First-principles data

| Compound | Symmetry | Functional | K0 [GPa] | experiment |
|---|---|---|---|---|
| kononovite (NaMg(SO4)F) | - | DFT (r2SCAN) | 67 | - |
| C6H10O | P212121 | r²SCAN+rVV10 | 11 | - |
| BaSrS2 | P4/nmm | r²SCAN+rVV10 | 50 | - |
| FeRh2Ir9 | P4/mmm | DFT (r2SCAN) | 337 | - |
| Y2RhPtGa4 | Amm2 | DFT (r2SCAN) | 111 | - |
| K2ZrS4 | Pbca | r²SCAN+rVV10 | 26 | - |
| C20H14N2 | P-1 | r²SCAN+rVV10 | 13 | - |
| Gd2Te4O11 | C2/c | DFT (r2SCAN) | 59 | - |
| Y5NiRh4 | P4/mmm | DFT (r2SCAN) | 110 | - |
| CaBi2S4 | R-3m | r²SCAN+rVV10 | 39 | - |
| MnAl2O4 | Imma | r²SCAN+U | 206 | MnAl2O4 (Fd-3m): bulk modulus 200 GPa (single crystal, Brillouin scattering) |
| BaSr3Zr4O12 | Pm | DFT (r2SCAN) | 158 | - |
| Ca2Ni2Si | Fdd2 | DFT (r2SCAN) | 72 | - |
| C13H11BrN2O | P-1 | r²SCAN+rVV10 | 12 | - |
| La4Mg7Si6 | C2/m | DFT (r2SCAN) | 63 | - |
| LaNi2Si | P63/mmc | DFT (r2SCAN) | 112 | - |